Relaxed structures from a DFT study of Pt on Be's site in BeO (P63mc)

They can include metastable forms and reference structures, such as a clean host or a free molecule. Learned potentials proposed many of the starting structures, and made any amorphous part.

A periodic cell (Be51O52Pt, charge +2), relaxed in r2SCAN with forces of up to 0.32 eV/Å left:
104
Lattice="6.7271 6.991 0 -2.6908 9.3213 0 4.0363 2.3303 8.741" pbc="T T T"
Be 1.503 4.044 0.047
Be 2.713 6.238 0.007
Be 0.023 6.254 0.002
Be -1.372 8.47 0.037
Be 1.314 8.546 0.012
Be 3.926 8.457 0.046
Be 0.053 10.898 0.036
Be 2.68 10.878 0.035
Be 5.431 11.03 0.048
Be 1.352 13.139 0.011
Be 4.038 13.201 0.01
Be 5.317 6.003 0.05
O 2.707 10.859 1.643
O 1.374 3.906 1.67
O 4.044 3.858 1.683
O 0.008 6.227 1.651
O 2.702 6.222 1.66
O 5.376 6.183 1.673
O -1.361 8.542 1.653
O 1.337 8.544 1.654
O 4.025 8.532 1.655
O 6.665 8.58 1.675
O -0.007 10.869 1.654
O 5.4 10.906 1.657
O 4.042 13.198 1.659
Be 2.679 3.091 2.181
Be 4.027 5.441 2.179
Be 1.351 5.463 2.201
Be 5.336 7.737 2.215
Be 0.001 7.768 2.2
Be 2.675 7.768 2.204
Be -1.342 10.079 2.181
Be 1.349 10.08 2.194
Be 4.054 10.095 2.189
Be 6.735 10.156 2.213
Be 2.721 12.411 2.175
Be 5.397 12.455 2.211
Be 4.037 14.744 2.205
O 1.35 5.444 3.842
O 0.004 7.762 3.842
O 2.693 7.772 3.835
O 5.377 7.769 3.831
O 8.061 7.761 3.809
O 1.35 10.09 3.825
O 4.039 10.101 3.828
O 6.726 10.106 3.831
O 4.043 14.75 3.836
O 2.692 3.1 3.851
O 4.036 5.43 3.854
O 2.686 12.426 3.855
O 5.386 12.435 3.851
Be 4.03 3.881 4.08
Be -0.003 10.835 4.341
Be 1.329 3.895 4.357
Be 2.68 6.233 4.36
Be 5.413 6.224 4.353
Be 1.344 8.538 4.371
Be 6.729 8.548 4.364
Be 4.034 8.551 4.373
Be 2.687 10.853 4.363
Be 5.375 10.881 4.374
Be 4.051 13.212 4.372
Be 6.735 13.206 4.385
Be 5.388 15.523 4.365
O 5.431 6.25 5.981
O 2.701 6.252 6.002
O 1.344 8.543 6.02
O 4.045 8.56 6.023
O 6.745 8.552 6.013
O 2.668 10.881 6.013
O 5.366 10.881 6.021
O 8.05 10.862 5.995
O 4.027 13.2 6.024
O 5.39 15.502 6.014
O 6.713 17.807 5.971
O 6.759 13.18 6.053
O 3.954 3.93 6.386
Be 4.078 5.642 6.486
Be 8.055 7.711 6.549
Be 2.689 7.81 6.545
Be 9.256 9.961 6.483
Be 1.331 10.078 6.546
Be 6.693 10.101 6.543
Be 2.74 12.392 6.511
Be 8.127 12.404 6.524
Be 4.052 14.755 6.549
Be 5.408 7.816 6.553
Be 4.029 10.105 6.552
Be 5.399 12.423 6.554
Be 6.742 14.738 6.551
O 6.737 5.413 8.215
O 4.214 5.891 8.154
O 8.023 7.64 8.212
O 2.685 7.832 8.206
O 5.437 7.879 8.207
O 9.098 9.721 8.151
O 4.011 10.126 8.208
O 6.672 10.12 8.201
O 8.313 12.302 8.206
O 2.767 12.375 8.206
O 5.412 12.433 8.218
O 6.757 14.709 8.219
O 8.053 17.067 8.21
Pt 3.773 4.037 8.418

A periodic cell (Be51O52Pt, charge +2, atomic moments summing to 1.8 μB), relaxed in r2SCAN with forces of up to 0.44 eV/Å left:
104
Lattice="6.7271 6.991 0 -2.6908 9.3213 0 4.0363 2.3303 8.741" pbc="T T T"
Be 1.429 3.991 0.034
Be 5.313 6.09 0.035
Be 0.009 6.209 0.003
Be -1.297 8.415 0.04
Be 1.33 8.536 0.005
Be 3.9 8.568 0.039
Be 0.143 10.873 0.036
Be 2.72 10.881 0.002
Be 5.307 10.998 0.039
Be 1.339 13.171 0
Be 4.015 13.226 0.001
O 0.001 6.21 1.649
O 2.691 6.222 1.649
O 1.348 3.888 1.653
O 4.03 3.876 1.677
O 5.372 6.21 1.655
O -1.345 8.536 1.655
O 1.34 8.546 1.65
O 4.029 8.549 1.655
O 0.005 10.869 1.656
O 2.702 10.873 1.651
O 5.381 10.885 1.655
O 4.033 13.214 1.65
O 6.724 8.546 1.755
Be 2.67 3.091 2.171
Be 1.344 5.456 2.193
Be 4.019 5.455 2.166
Be 5.326 7.743 2.231
Be 0.011 7.757 2.198
Be 2.675 7.771 2.198
Be -1.299 10.06 2.23
Be 1.362 10.086 2.192
Be 4.039 10.101 2.203
Be 6.721 10.161 2.233
Be 2.715 12.414 2.156
Be 5.385 12.445 2.197
Be 4.036 14.756 2.198
O 2.693 3.106 3.845
O 1.344 5.441 3.828
O 4.034 5.431 3.845
O -0.001 7.767 3.836
O 2.688 7.769 3.834
O 5.377 7.764 3.843
O 8.076 7.762 3.843
O 1.346 10.095 3.828
O 4.036 10.098 3.836
O 6.727 10.106 3.844
O 2.686 12.429 3.842
O 5.382 12.433 3.833
O 4.038 14.758 3.83
Be 4.037 3.881 4.028
Be 1.331 3.904 4.364
Be 2.668 6.228 4.359
Be 5.403 6.217 4.363
Be 1.34 8.542 4.37
Be 4.029 8.546 4.374
Be 6.728 8.548 4.376
Be 0.006 10.851 4.364
Be 2.689 10.851 4.358
Be 5.371 10.883 4.374
Be 4.054 13.215 4.357
Be 6.727 13.21 4.371
Be 5.385 15.524 4.377
O 2.681 6.233 6
O 5.401 6.225 6
O 4.038 8.536 6.018
O 9.407 8.525 6.002
O 1.336 8.555 6.02
O 6.733 8.552 6.017
O 2.691 10.855 6
O 5.371 10.879 6.019
O 8.053 10.886 6.002
O 4.055 13.207 6
O 6.738 13.21 6.021
O 5.376 15.525 6.023
O 4.033 3.885 6.448
Be 4.038 5.591 6.492
Be 8.053 7.739 6.549
Be 2.675 7.799 6.546
Be 5.395 7.791 6.548
Be 9.284 10.023 6.492
Be 1.339 10.095 6.543
Be 4.047 10.073 6.548
Be 6.698 10.101 6.548
Be 2.819 12.352 6.491
Be 5.415 12.428 6.546
Be 8.073 12.439 6.54
Be 4.043 14.752 6.545
Be 6.727 14.76 6.55
O 6.707 5.406 8.217
O 4.038 5.808 8.158
O 8.033 7.703 8.213
O 2.656 7.829 8.204
O 5.408 7.808 8.204
O 9.094 9.915 8.158
O 4.054 10.057 8.201
O 6.679 10.103 8.202
O 3.01 12.242 8.158
O 5.453 12.424 8.205
O 8.109 12.424 8.207
O 6.727 14.757 8.214
O 8.056 17.124 8.211
Pt 4.028 3.878 8.525
Be 6.725 8.564 8.74

A periodic cell (Be51O52Pt, charge +4), relaxed in r2SCAN with forces of up to 0.16 eV/Å left:
104
Lattice="6.7271 6.991 0 -2.6908 9.3213 0 4.0363 2.3303 8.741" pbc="T T T"
Be 0 6.212 0.025
Be 2.688 6.235 0.025
Be 1.316 8.542 0.027
Be 2.699 10.892 0.017
Be 1.363 13.183 0.022
Be 4.015 13.205 0.014
Be 1.5 4.006 0.091
Be 5.342 6.026 0.089
Be -1.325 8.352 0.091
Be 3.838 8.599 0.089
Be 0.182 10.938 0.089
Be 5.245 11.02 0.088
O 1.346 3.892 1.669
O 4.029 3.883 1.695
O -0.003 6.216 1.655
O 2.686 6.224 1.656
O 5.373 6.215 1.667
O -1.353 8.54 1.663
O 1.334 8.547 1.656
O 4.024 8.548 1.662
O 6.72 8.549 1.687
O 0 10.877 1.666
O 2.697 10.871 1.651
O 5.376 10.884 1.663
O 4.033 13.214 1.654
Be 2.665 3.095 2.201
Be 1.336 5.471 2.215
Be 4.011 5.464 2.186
Be 0.011 7.757 2.221
Be 2.659 7.773 2.22
Be -1.283 10.049 2.245
Be 1.363 10.082 2.212
Be 4.027 10.104 2.229
Be 2.722 12.411 2.168
Be 5.382 12.457 2.217
Be 4.036 14.75 2.227
Be 5.298 7.737 2.253
Be 6.714 10.19 2.251
O 1.339 5.444 3.839
O -0.006 7.769 3.848
O 2.683 7.773 3.844
O 5.378 7.771 3.841
O 8.067 7.768 3.839
O 1.343 10.097 3.836
O 4.03 10.1 3.846
O 6.719 10.104 3.841
O 5.378 12.434 3.843
O 4.035 14.76 3.841
O 2.686 3.11 3.861
O 4.03 5.438 3.857
O 2.687 12.43 3.852
Be 4.036 3.885 3.974
Be 1.317 3.911 4.361
Be 2.658 6.237 4.356
Be 5.408 6.224 4.36
Be 1.334 8.542 4.377
Be 4.023 8.551 4.38
Be 6.724 8.551 4.381
Be 0.003 10.845 4.358
Be 2.683 10.849 4.355
Be 5.362 10.886 4.381
Be 4.057 13.219 4.357
Be 6.72 13.214 4.379
Be 5.384 15.527 4.382
O 2.672 6.233 6.009
O 5.4 6.229 6.004
O 4.033 8.54 6.028
O 9.406 8.523 6.005
O 1.336 8.553 6.03
O 6.729 8.555 6.026
O 2.678 10.863 6.011
O 5.363 10.882 6.028
O 8.042 10.889 6.009
O 4.044 13.217 6.014
O 6.728 13.21 6.035
O 5.377 15.531 6.033
O 4.013 3.894 6.431
Be 4.036 5.587 6.385
Be 9.282 10.026 6.382
Be 2.795 12.368 6.396
Be 8.05 7.745 6.534
Be 2.673 7.8 6.535
Be 5.388 7.796 6.529
Be 1.335 10.083 6.536
Be 4.038 10.082 6.534
Be 6.687 10.103 6.533
Be 5.403 12.43 6.537
Be 8.059 12.444 6.532
Be 4.051 14.767 6.537
Be 6.726 14.761 6.549
O 6.723 5.431 8.232
O 4.059 5.735 8.166
O 8.043 7.75 8.217
O 2.678 7.805 8.207
O 5.377 7.783 8.205
O 9.156 9.934 8.162
O 4.032 10.094 8.204
O 6.687 10.089 8.204
O 2.897 12.325 8.178
O 5.403 12.424 8.211
O 8.112 12.407 8.221
O 6.725 14.758 8.225
O 8.059 17.112 8.223
Pt 3.99 3.905 8.474

A periodic cell (Be51O52Pt), relaxed in r2SCAN with forces of up to 0.36 eV/Å left:
104
Lattice="6.7271 6.991 0 -2.6908 9.3213 0 4.0363 2.3303 8.741" pbc="T T T"
Be 1.393 3.968 0.003
Be 5.31 6.146 0.003
Be -1.3 8.47 0
Be 3.942 8.551 0.001
Be 0.095 10.859 0.005
Be 5.348 10.978 0.003
O -1.346 8.537 1.649
O 1.361 3.897 1.659
O 4.032 3.878 1.667
O 0.002 6.21 1.652
O 2.702 6.227 1.66
O 5.368 6.21 1.657
O 1.334 8.553 1.652
O 4.024 8.558 1.651
O 0.011 10.88 1.658
O 2.702 10.887 1.661
O 5.377 10.894 1.651
O 4.023 13.22 1.659
O 6.726 8.554 1.753
Be 2.69 3.107 2.187
Be 4.03 5.436 2.187
Be 1.349 5.452 2.182
Be 0.001 7.765 2.182
Be 2.682 7.78 2.183
Be 5.348 7.76 2.192
Be -1.318 10.082 2.19
Be 1.355 10.099 2.183
Be 4.042 10.106 2.185
Be 6.727 10.143 2.193
Be 2.69 12.434 2.187
Be 5.379 12.443 2.183
Be 4.033 14.769 2.184
O 1.345 5.449 3.826
O -0.001 7.771 3.83
O 2.689 7.778 3.83
O 5.378 7.773 3.835
O 8.074 7.77 3.833
O 1.347 10.1 3.826
O 4.038 10.103 3.832
O 6.725 10.112 3.837
O 5.381 12.437 3.828
O 4.037 14.766 3.828
O 2.699 3.118 3.866
O 4.034 5.428 3.866
O 2.679 12.439 3.865
Be 4.035 3.887 4.324
Be 1.332 3.904 4.366
Be 2.676 6.233 4.363
Be 5.396 6.225 4.364
Be 1.341 8.549 4.364
Be 4.034 8.549 4.37
Be 6.729 8.555 4.369
Be 0.001 10.864 4.364
Be 2.689 10.861 4.364
Be 5.373 10.886 4.37
Be 4.05 13.218 4.363
Be 6.727 13.214 4.365
Be 5.383 15.536 4.365
O 2.669 6.246 5.992
O 5.412 6.237 5.994
O 4.039 8.537 6.015
O 9.406 8.52 5.992
O 1.334 8.558 6.007
O 6.736 8.562 6.015
O 2.689 10.846 5.994
O 5.365 10.886 6.016
O 8.042 10.899 5.996
O 4.067 13.217 5.992
O 6.737 13.22 6.008
O 5.382 15.529 6.007
O 4.036 3.892 6.298
Be 4.038 5.614 6.554
Be 8.058 7.742 6.56
Be 2.67 7.802 6.56
Be 5.402 7.793 6.562
Be 9.271 10.022 6.554
Be 1.334 10.102 6.552
Be 4.041 10.075 6.563
Be 6.697 10.114 6.563
Be 2.834 12.348 6.553
Be 5.415 12.439 6.56
Be 8.074 12.446 6.551
Be 4.044 14.757 6.552
Be 6.728 14.766 6.553
O 4.039 5.95 8.119
O 8.982 9.856 8.118
O 3.121 12.18 8.118
O 6.724 5.416 8.2
O 8.024 7.677 8.206
O 5.439 7.833 8.203
O 2.63 7.86 8.204
O 4.062 10.021 8.2
O 6.642 10.121 8.202
O 5.485 12.442 8.205
O 8.096 12.445 8.197
O 6.725 14.764 8.208
O 8.049 17.113 8.2
Pt 4.037 3.903 8.491
Be 4.05 8.528 8.734
Be 6.738 8.574 8.735
Be 5.353 10.879 8.734
Be 6.767 13.219 8.74
Be 5.366 15.501 8.74
Be 8.044 15.574 8.739

A periodic cell (Be51O52Pt, atomic moments summing to 1.8 μB), relaxed in r2SCAN with forces of up to 0.19 eV/Å left:
104
Lattice="6.7271 6.991 0 -2.6908 9.3213 0 4.0363 2.3303 8.741" pbc="T T T"
Be 1.411 3.994 0.004
Be 5.311 6.111 0.008
Be 0.053 10.865 0.001
Be 2.722 10.876 -0.001
Be 1.332 13.159 0.001
Be 4.016 13.235 0
O 0.004 6.221 1.647
O -1.347 8.548 1.648
O 4.038 8.545 1.645
O 1.341 8.55 1.648
O 2.706 10.877 1.649
O 5.395 10.892 1.646
O 1.356 3.9 1.657
O 4.034 3.871 1.659
O 2.702 6.226 1.655
O 5.37 6.207 1.66
O 0.001 10.872 1.653
O 4.03 13.214 1.653
O 6.729 8.549 1.938
Be 2.689 3.104 2.191
Be 4.03 5.429 2.193
Be 1.351 5.455 2.183
Be 0.001 7.771 2.183
Be 2.687 7.776 2.185
Be 5.36 7.754 2.243
Be -1.324 10.084 2.235
Be 1.354 10.098 2.178
Be 4.052 10.101 2.18
Be 6.737 10.133 2.244
Be 2.692 12.43 2.189
Be 5.385 12.445 2.185
Be 4.035 14.767 2.183
O 2.69 3.108 3.846
O 4.035 5.432 3.847
O 1.347 5.451 3.826
O 0.003 7.768 3.831
O 2.691 7.78 3.829
O 1.354 10.097 3.819
O 4.047 10.101 3.827
O 2.687 12.433 3.844
O 5.384 12.437 3.829
O 4.042 14.765 3.824
O 5.36 7.763 3.874
O 8.092 7.752 3.869
O 6.727 10.133 3.876
Be 1.342 3.904 4.37
Be 4.031 3.885 4.373
Be 2.684 6.23 4.354
Be 5.394 6.218 4.365
Be 1.344 8.548 4.363
Be 4.032 8.55 4.382
Be 6.732 8.552 4.372
Be 0.008 10.86 4.362
Be 2.694 10.866 4.351
Be 5.377 10.89 4.381
Be 4.045 13.216 4.354
Be 6.73 13.211 4.366
Be 5.388 15.528 4.379
O 2.678 6.247 5.988
O 5.422 6.238 5.987
O 4.038 8.55 6.026
O 9.417 8.511 5.984
O 1.339 8.552 6.01
O 6.742 8.562 6.021
O 2.688 10.856 5.987
O 5.367 10.887 6.023
O 8.055 10.897 5.999
O 4.056 13.213 5.989
O 6.737 13.208 6.016
O 5.386 15.519 6.019
O 4.029 3.894 6.074
Be 4.053 5.562 6.498
Be 9.326 10.032 6.503
Be 1.34 10.099 6.542
Be 2.752 12.394 6.503
Be 8.086 12.438 6.541
Be 4.042 14.754 6.546
Be 8.066 7.742 6.555
Be 2.68 7.799 6.552
Be 5.403 7.795 6.557
Be 4.034 10.097 6.558
Be 6.709 10.113 6.553
Be 5.397 12.437 6.554
Be 6.731 14.757 6.552
O 4.093 5.923 8.08
O 9.039 9.817 8.088
O 2.95 12.277 8.107
O 6.717 5.417 8.2
O 8.025 7.667 8.208
O 2.65 7.856 8.202
O 5.436 7.857 8.206
O 4.041 10.076 8.203
O 6.657 10.123 8.202
O 5.44 12.44 8.206
O 8.118 12.427 8.199
O 6.733 14.751 8.207
O 8.052 17.103 8.198
Pt 3.912 3.962 8.612
Be 4.052 8.561 8.732
Be 6.743 8.572 8.736
Be 2.709 10.834 8.739
Be 7.981 10.849 8.735
Be 5.356 10.883 8.736
Be 9.413 13.329 8.736

A periodic cell (Be51O52Pt, charge -2), relaxed in r2SCAN with forces of up to 0.14 eV/Å left:
104
Lattice="6.7271 6.991 0 -2.6908 9.3213 0 4.0363 2.3303 8.741" pbc="T T T"
Be -1.373 8.579 0.005
Be -0.04 10.873 0.009
Be 2.715 10.873 0
Pt 0.342 1.36 0.227
O 4.036 3.883 1.65
O 4.005 8.543 1.649
O 5.376 10.906 1.649
O 4.021 13.215 1.649
O 1.348 3.888 1.675
O 0.013 6.19 1.654
O 2.696 6.216 1.652
O 5.363 6.217 1.67
O -1.304 8.456 1.71
O 1.345 8.533 1.656
O 0.101 10.879 1.712
O 2.723 10.876 1.658
O 6.57 8.636 2.138
Be -1.354 10.101 2.111
Be 2.693 3.094 2.191
Be 1.355 5.431 2.176
Be 4.035 5.432 2.178
Be 0.016 7.74 2.197
Be 2.681 7.769 2.175
Be 1.377 10.084 2.189
Be 4.06 10.093 2.174
Be 2.688 12.428 2.175
Be 5.377 12.442 2.169
Be 4.037 14.774 2.18
Be 5.307 7.763 2.267
Be 6.7 10.165 2.269
O 2.682 3.109 3.843
O 4.024 5.426 3.832
O 1.346 5.452 3.826
O 2.681 7.772 3.832
O 1.357 10.076 3.826
O 4.053 10.089 3.826
O 2.688 12.426 3.822
O 5.38 12.441 3.818
O 4.028 14.774 3.821
O 5.31 7.734 3.925
O 0.009 7.753 3.851
O 8.095 7.751 3.869
O 6.718 10.18 3.928
Be 6.721 8.55 4.328
Be 2.692 10.846 4.33
Be 4.05 13.23 4.327
Be 1.341 3.91 4.39
Be 4.02 3.882 4.371
Be 2.681 6.222 4.36
Be 5.371 6.204 4.388
Be 1.341 8.537 4.374
Be 4.018 8.54 4.406
Be -0.003 10.858 4.357
Be 5.368 10.899 4.403
Be 6.726 13.204 4.375
Be 5.386 15.545 4.366
O 2.677 10.819 5.927
O 4.078 13.242 5.925
O 4.032 3.886 6.003
O 2.663 6.234 5.978
O 5.404 6.213 6.001
O 1.334 8.538 6.014
O 4.023 8.541 6.042
O 9.42 8.527 5.985
O 6.726 8.557 6.019
O 5.348 10.892 6.04
O 8.052 10.909 6.001
O 6.724 13.208 6.019
O 5.388 15.536 6.016
Be 2.739 12.401 6.398
Be 1.337 10.101 6.534
Be 4.041 14.757 6.54
Be 2.651 3.094 6.552
Be 4.03 5.478 6.553
Be 2.679 7.769 6.572
Be 5.389 7.765 6.569
Be 8.071 7.773 6.557
Be 4.013 10.098 6.587
Be 6.714 10.108 6.561
Be 5.371 12.443 6.581
Be 8.075 12.436 6.555
Be 6.721 14.759 6.556
O 3.111 12.186 7.85
O 4.002 5.79 8.064
O 9.096 9.951 8.064
O 6.741 5.433 8.18
O 8.046 7.714 8.206
O 2.64 7.829 8.21
O 5.417 7.795 8.211
O 4.048 10.032 8.223
O 6.66 10.108 8.204
O 5.461 12.438 8.222
O 8.086 12.439 8.2
O 6.726 14.759 8.206
O 8.05 17.087 8.177
Be 5.358 6.192 8.726
Be 4.045 8.527 8.733
Be 6.731 8.552 8.723
Be 9.403 8.578 8.724
Be 5.354 10.875 8.732
Be 8.04 10.862 8.713
Be 9.421 13.244 8.72
Be 5.367 15.521 8.729
Be 8.053 15.567 8.731

A periodic cell (Be51O52Pt, charge -4), relaxed in r2SCAN with forces of up to 0.43 eV/Å left:
104
Lattice="6.7271 6.991 0 -2.6908 9.3213 0 4.0363 2.3303 8.741" pbc="T T T"
Be 0.011 6.188 0.007
Be 1.315 8.555 0.002
Be -0.108 10.885 0.012
Be 2.716 10.872 0.021
Be 1.327 13.179 0.013
Be 4.021 13.233 0.019
Pt 0.048 1.541 0.109
O 1.367 3.912 1.663
O 4.034 3.87 1.673
O 0.001 6.203 1.672
O 2.699 6.226 1.666
O 5.366 6.19 1.655
O -1.321 8.503 1.669
O 1.338 8.542 1.67
O 4.011 8.553 1.65
O 0.046 10.869 1.679
O 2.713 10.875 1.675
O 5.373 10.906 1.653
O 4.029 13.215 1.671
Be 1.187 0.864 1.819
Be 5.56 7.875 1.793
Be 6.736 9.9 1.788
Be 2.663 3.086 2.203
Be 1.344 5.427 2.189
Be 4.041 5.451 2.192
Be -0.005 7.771 2.203
Be 2.709 7.776 2.194
Be 1.34 10.089 2.193
Be 4.08 10.081 2.2
Be 2.691 12.427 2.189
Be 5.394 12.415 2.199
Be 4.038 14.797 2.192
O 6.729 8.554 2.598
O 2.678 3.097 3.847
O 4.022 5.419 3.837
O 1.347 5.458 3.829
O 2.671 7.781 3.842
O 1.368 10.083 3.829
O 4.051 10.094 3.846
O 2.692 12.424 3.83
O 5.373 12.447 3.839
O 4.039 14.772 3.826
O 0.008 7.742 3.856
O 5.271 7.72 4.108
O 8.166 7.696 4.101
Be 6.72 8.552 4.145
O 6.71 10.22 4.124
Be 2.68 6.23 4.346
Be 2.702 10.842 4.344
Be 4.05 13.235 4.343
Be 1.31 3.899 4.405
Be 4.015 3.875 4.363
Be 5.383 6.239 4.397
Be 1.335 8.539 4.373
Be 4.04 8.529 4.433
Be -0.008 10.837 4.398
Be 5.39 10.883 4.436
Be 6.726 13.194 4.379
Be 5.395 15.545 4.419
O 2.676 10.819 5.946
O 4.073 13.23 5.946
O 4.043 3.886 5.988
O 2.658 6.25 5.956
O 5.435 6.185 6.019
O 1.329 8.534 6.024
O 8.086 10.935 6.029
O 6.722 13.202 6.029
O 6.773 17.85 6.023
O 4 8.559 6.099
O 5.321 10.902 6.099
O 5.395 15.489 6.081
O 6.74 8.558 6.159
Be 2.646 3.082 6.528
Be 4.045 5.503 6.495
Be 1.344 10.097 6.546
Be 2.751 12.389 6.454
Be 8.082 12.441 6.548
Be 2.684 7.775 6.594
Be 5.411 7.777 6.566
Be 8.064 7.772 6.553
Be 4.012 10.102 6.628
Be 6.72 10.098 6.559
Be 5.363 12.431 6.613
Be 4.045 14.743 6.559
Be 6.724 14.747 6.58
O 3.135 12.162 7.901
O 4.008 5.918 7.959
O 9.011 9.871 8.004
O 6.738 5.424 8.193
O 8.054 7.681 8.239
O 2.624 7.834 8.233
O 5.424 7.804 8.248
O 6.653 10.134 8.242
O 5.469 12.453 8.242
O 8.079 12.453 8.187
O 6.732 14.753 8.231
O 8.059 17.079 8.185
O 4.044 10.02 8.26
Be 5.359 6.185 8.722
Be 9.404 8.549 8.724
Be 6.737 8.561 8.72
Be 2.657 10.92 8.735
Be 8.058 10.875 8.718
Be 9.423 13.208 8.727

A periodic cell (Be51O52Pt, charge -3, atomic moments summing to 0.8 μB), relaxed in r2SCAN with forces of up to 0.22 eV/Å left:
104
Lattice="6.7271 6.991 0 -2.6908 9.3213 0 4.0363 2.3303 8.741" pbc="T T T"
Be -1.428 8.642 0.016
Be -0.158 10.902 0.031
Be 2.721 10.871 0.002
Pt 0.197 1.455 0.091
O 1.358 3.898 1.679
O 4.037 3.876 1.653
O 0.011 6.19 1.661
O 2.699 6.22 1.654
O 5.362 6.205 1.671
O -1.316 8.475 1.692
O 1.343 8.537 1.658
O 4.016 8.544 1.657
O 0.077 10.878 1.698
O 2.725 10.875 1.664
O 5.383 10.897 1.66
O 4.026 13.213 1.655
Be -1.408 10.13 1.971
Be 2.688 3.09 2.194
Be 1.355 5.436 2.178
Be 4.034 5.43 2.178
Be 0.007 7.751 2.187
Be 2.683 7.773 2.177
Be 5.345 7.762 2.241
Be 1.363 10.087 2.179
Be 4.064 10.09 2.184
Be 6.722 10.128 2.238
Be 2.691 12.425 2.177
Be 5.383 12.437 2.179
Be 4.039 14.778 2.184
O 6.658 8.581 2.382
O 2.678 3.103 3.84
O 4.017 5.416 3.828
O 1.35 5.462 3.825
O 0.008 7.747 3.845
O 2.67 7.776 3.831
O 1.368 10.079 3.821
O 4.056 10.09 3.834
O 2.691 12.424 3.82
O 5.372 12.451 3.825
O 4.029 14.775 3.821
O 5.255 7.701 3.937
O 8.148 7.716 3.929
O 6.719 10.24 3.939
Be 6.733 8.542 4.124
Be 2.696 10.848 4.341
Be 4.045 13.233 4.34
Be 1.339 3.919 4.393
Be 4.019 3.873 4.362
Be 2.679 6.226 4.354
Be 5.365 6.2 4.389
Be 1.336 8.539 4.37
Be 4.013 8.534 4.418
Be 0 10.845 4.366
Be 5.373 10.906 4.417
Be 6.725 13.206 4.377
Be 5.395 15.546 4.38
O 2.671 10.819 5.936
O 4.071 13.245 5.934
O 4.029 3.889 5.976
O 2.661 6.237 5.967
O 5.412 6.207 5.997
O 1.333 8.536 6.013
O 9.433 8.529 5.992
O 6.727 8.559 6.027
O 5.345 10.893 6.049
O 8.057 10.916 6
O 6.725 13.209 6.019
O 5.392 15.524 6.031
O 4.019 8.54 6.05
Be 2.653 3.091 6.54
Be 4.037 5.481 6.533
Be 8.061 7.781 6.545
Be 1.338 10.1 6.537
Be 2.74 12.4 6.462
Be 4.044 14.755 6.544
Be 2.683 7.769 6.578
Be 5.406 7.773 6.564
Be 4.012 10.102 6.614
Be 6.714 10.094 6.557
Be 5.363 12.437 6.61
Be 8.075 12.437 6.553
Be 6.721 14.756 6.561
O 3.225 12.118 7.87
O 3.998 5.855 8.025
O 9.054 9.925 8.041
O 6.749 5.439 8.178
O 8.052 7.704 8.211
O 2.631 7.829 8.216
O 5.43 7.789 8.219
O 4.066 9.997 8.231
O 6.661 10.11 8.214
O 5.506 12.434 8.224
O 8.097 12.442 8.196
O 6.734 14.758 8.21
O 8.048 17.077 8.175
Be 5.358 6.163 8.73
Be 4.053 8.517 8.731
Be 6.737 8.552 8.714
Be 9.42 8.584 8.727
Be 5.347 10.88 8.721
Be 8.045 10.866 8.717
Be 9.422 13.233 8.729
Be 5.371 15.517 8.727
Be 8.058 15.568 8.736

A periodic cell (Be51O52Pt, charge -1, atomic moments summing to 0.9 μB), relaxed in r2SCAN with forces of up to 0.21 eV/Å left:
104
Lattice="6.7271 6.991 0 -2.6908 9.3213 0 4.0363 2.3303 8.741" pbc="T T T"
O -0.001 6.213 1.649
O 1.336 8.551 1.65
O 1.349 3.896 1.658
O 4.028 3.878 1.655
O 2.699 6.227 1.654
O 5.369 6.221 1.655
O -1.343 8.547 1.651
O 4.033 8.553 1.653
O 0.005 10.871 1.658
O 2.706 10.884 1.655
O 5.384 10.894 1.655
O 4.024 13.225 1.654
O 6.725 8.554 1.999
Be 2.682 3.103 2.186
Be 1.348 5.448 2.174
Be 4.033 5.437 2.183
Be -0.002 7.769 2.177
Be 2.689 7.78 2.175
Be 5.362 7.768 2.236
Be -1.332 10.092 2.236
Be 1.352 10.101 2.173
Be 4.051 10.101 2.182
Be 6.727 10.127 2.237
Be 2.687 12.436 2.184
Be 5.378 12.441 2.178
Be 4.032 14.78 2.178
O 2.689 3.11 3.842
O 4.031 5.434 3.838
O 1.344 5.452 3.818
O 0 7.768 3.829
O 2.685 7.782 3.825
O 1.352 10.098 3.817
O 4.044 10.101 3.832
O 2.687 12.435 3.836
O 5.379 12.44 3.826
O 4.039 14.771 3.823
O 5.351 7.762 3.886
O 8.098 7.752 3.885
O 6.722 10.14 3.888
Be 1.34 3.907 4.373
Be 4.032 3.887 4.384
Be 2.68 6.23 4.35
Be 5.385 6.218 4.371
Be 1.34 8.549 4.363
Be 4.027 8.547 4.386
Be 6.728 8.555 4.372
Be 0.009 10.868 4.371
Be 2.693 10.866 4.351
Be 5.374 10.893 4.387
Be 4.042 13.221 4.352
Be 6.726 13.212 4.363
Be 5.387 15.533 4.383
O 2.664 6.245 5.973
O 5.415 6.229 5.99
O 4.032 8.54 6.027
O 9.422 8.522 5.989
O 1.335 8.552 6.007
O 6.737 8.561 6.027
O 2.687 10.841 5.973
O 5.361 10.889 6.028
O 8.049 10.909 5.992
O 4.064 13.222 5.976
O 6.73 13.217 6.007
O 5.384 15.528 6.021
O 4.038 3.89 6.059
Be 4.034 5.54 6.521
Be 1.34 10.104 6.545
Be 9.341 10.062 6.532
Be 2.77 12.381 6.516
Be 8.076 12.445 6.545
Be 4.039 14.755 6.548
Be 2.675 7.787 6.564
Be 5.397 7.781 6.566
Be 8.071 7.759 6.562
Be 4.032 10.087 6.57
Be 6.714 10.117 6.564
Be 5.395 12.441 6.564
Be 6.727 14.763 6.553
O 4.025 5.931 8.058
O 9.013 9.871 8.065
O 3.101 12.177 8.051
O 6.727 5.419 8.191
O 8.033 7.684 8.207
O 5.436 7.829 8.207
O 2.625 7.859 8.207
O 4.062 10.025 8.207
O 6.653 10.122 8.205
O 5.475 12.444 8.207
O 8.091 12.448 8.191
O 6.726 14.763 8.204
O 8.053 17.11 8.193
Pt 4.074 3.929 8.659
Be 5.399 6.261 8.729
Be 4.047 8.526 8.728
Be 9.364 8.515 8.728
Be 6.74 8.571 8.73
Be 2.724 10.829 8.727
Be 5.36 10.881 8.73
Be 8.024 10.875 8.726
Be 4.081 13.185 8.731
Be 6.762 13.215 8.736
Be 9.4 13.282 8.732
Be 5.364 15.505 8.735
Be 8.043 15.576 8.737
